Computed values

According to DFT (PBEsol), monoclinic CaZn<sub>2</sub>PCl<sub>3</sub> (Pm) (using the CaZn<sub>2</sub>PBr<sub>3</sub> cell parameters) (remark: without LO-TO splitting) has an ω<sub>max</sub>(Γ) of 370 cm-1. At the DFT (PBEsol) level, rhombohedral InGa<sub>3</sub>AlP<sub>5</sub> (R3m) (remark: without LO-TO splitting) shows an ω<sub>max</sub>(Γ) of 444 cm-1. According to DFT (r2SCAN), tetragonal GaAl<sub>4</sub>N<sub>2</sub>P<sub>3</sub> (I-4m2) (remark: without LO-TO splitting) has an ω<sub>max</sub>(Γ) of 615 cm-1. According to r2SCAN+D3(BJ), trigonal Pb<sub>2</sub>CdI<sub>6</sub> (P-31m) (under 6 GPa) (remark: without LO-TO splitting) has an ω<sub>max</sub>(Γ) of 144 cm-1. At the r2SCAN+rVV10 level, SrPb2O2I2 (C2/m) (+2% biaxial strain in the (001) plane) (remark: without LO-TO splitting) shows an ω<sub>max</sub>(Γ) of 420 cm-1. At the DFT (r2SCAN) level, orthorhombic ordered In<sub>0.5</sub>Ga<sub>0.5</sub>P (Cmmm) (under 3 GPa) (remark: without LO-TO splitting) shows an ω<sub>max</sub>(Γ) of 399 cm-1. Experimentally, In0.5Ga0.5P (alloy, F-43m) at ambient pressure has a highest zone-centre phonon of 372 cm⁻¹ (infrared transmission). At the DFT (PBEsol) level, NbRuIrCo (Pmmm) (+0.8% biaxial strain in the (001) plane) (remark: without LO-TO splitting) shows an ω<sub>max</sub>(Γ) of 207 cm-1. At the MACE-MPA-0 (machine-learned potential) level, tetragonal Fe<sub>2</sub>Co (I4/mmm) (under 12 GPa) (remark: without LO-TO splitting) shows an ω<sub>max</sub>(Γ) of 287 cm-1. At the CHGNet 0.3.0 (machine-learned potential) level, monoclinic Pb<sub>2</sub>MgSnSe<sub>4</sub> (P2/m) (under uniaxial strain of +2.25% in the [010] direction, other dimensions fixed) (remark: without LO-TO splitting) shows an ω<sub>max</sub>(Γ) of 151 cm-1. According to PET-OMAD-S (machine-learned potential), Pb2Sn2Se2TeS (Cm) (+1.6% uniaxial strain along [010]) (remark: without LO-TO splitting) has an ω<sub>max</sub>(Γ) of 165 cm-1. According to PET-OMat-S (machine-learned potential), hexagonal tungsten diarsenide (P6<sub>4</sub>22) (remark: without LO-TO splitting) has an ω<sub>max</sub>(Γ) of 228 cm-1. According to PET-OMat-S (machine-learned potential), tetragonal SrCa<sub>2</sub>Ga (P4/mmm) (remark: without LO-TO splitting) has an ω<sub>max</sub>(Γ) of 160 cm-1. At the DFT (r2SCAN) level, tetragonal IrPdGe<sub>4</sub> (P4/mmm) (remark: without LO-TO splitting) shows an ω<sub>max</sub>(Γ) of 217 cm-1. According to PET-OMat-S (machine-learned potential), tetragonal Ir<sub>10</sub>CoNi (I4/mmm) (remark: without LO-TO splitting) has an ω<sub>max</sub>(Γ) of 242 cm-1. According to EAM (force field), tetragonal Zr<sub>4</sub>AgCu (I422) (remark: without LO-TO splitting) has an ω<sub>max</sub>(Γ) of 254 cm-1. According to DFT (r2SCAN), orthorhombic BaSi<sub>6</sub>N<sub>8</sub>O (Imm2) (biaxial ε<sub>∥</sub> = -1.2%, (001) plane) (remark: without LO-TO splitting) has an ω<sub>max</sub>(Γ) of 1190 cm-1. According to hybrid DFT (HSE06), orthorhombic ZrPd<sub>3</sub>Au<sub>2</sub> (Cmmm) (biaxial ε<sub>∥</sub> = +1%, (001) plane) (remark: without LO-TO splitting) has an ω<sub>max</sub>(Γ) of 191 cm-1. At the DFT (PBEsol) level, TiMo2Pt2Al3 (P4mm) (remark: without LO-TO splitting) shows an ω<sub>max</sub>(Γ) of 365 cm-1. At the DFT (PBEsol) level, CoPt3Al4 (R3) (at 4.5 GPa) (remark: without LO-TO splitting) shows an ω<sub>max</sub>(Γ) of 387 cm-1. According to DFT (r2SCAN), monoclinic Sr<sub>2</sub>CP<sub>2</sub>ClBr (Cm) (remark: without LO-TO splitting) has an ω<sub>max</sub>(Γ) of 1303 cm-1. According to DFT (PBEsol), monoclinic Mg<sub>2</sub>ZrTiO<sub>6</sub> (C2/m) (remark: without LO-TO splitting) has an ω<sub>max</sub>(Γ) of 786 cm-1. According to DFT (r2SCAN), tetragonal Sr<sub>2</sub>TiRuO<sub>6</sub> (I4/m) (remark: without LO-TO splitting) has an ω<sub>max</sub>(Γ) of 805 cm-1. According to DFT (PBEsol), trigonal ScAgS<sub>2</sub> (P3m1) (remark: without LO-TO splitting) has an ω<sub>max</sub>(Γ) of 355 cm-1. According to DFT (PBEsol), tetragonal LiCuSc<sub>2</sub>Se<sub>4</sub> (I-42m) (remark: without LO-TO splitting) has an ω<sub>max</sub>(Γ) of 324 cm-1. According to hybrid DFT (HSE06), HfGe (Cmcm) (remark: without LO-TO splitting) has an ω<sub>max</sub>(Γ) of 239 cm-1. At the DFT (PBEsol) level, orthorhombic Ta<sub>2</sub>Ti<sub>2</sub>Ir<sub>3</sub>Rh (Fmmm) (remark: without LO-TO splitting) shows an ω<sub>max</sub>(Γ) of 269 cm-1. At the r2SCAN+D3(BJ) level, trigonal HfPtS<sub>4</sub> (P-3m1) (remark: without LO-TO splitting) shows an ω<sub>max</sub>(Γ) of 343 cm-1. According to MACE-MPA-0 (machine-learned potential), orthorhombic MoGa (Cmcm) (remark: without LO-TO splitting) has an ω<sub>max</sub>(Γ) of 217 cm-1. According to DFT (PBEsol), D022 VPd3 (I4/mmm) (+3% shear strain between [100] and [001]) (remark: without LO-TO splitting) has an ω<sub>max</sub>(Γ) of 224 cm-1. At the SevenNet-0 (machine-learned potential) level, rhombohedral BaLaTe<sub>2</sub> (R-3m) (biaxial ε<sub>∥</sub> = +1%, (0001) plane) (remark: without LO-TO splitting) shows an ω<sub>max</sub>(Γ) of 96 cm-1. According to DFT (r2SCAN), La2BiSb (P4/mmm) (remark: without LO-TO splitting) has an ω<sub>max</sub>(Γ) of 122 cm-1. According to SevenNet-l3i5 (machine-learned potential), tetragonal HfAu<sub>2</sub>Mg (P4/mmm) (remark: without LO-TO splitting) has an ω<sub>max</sub>(Γ) of 224 cm-1.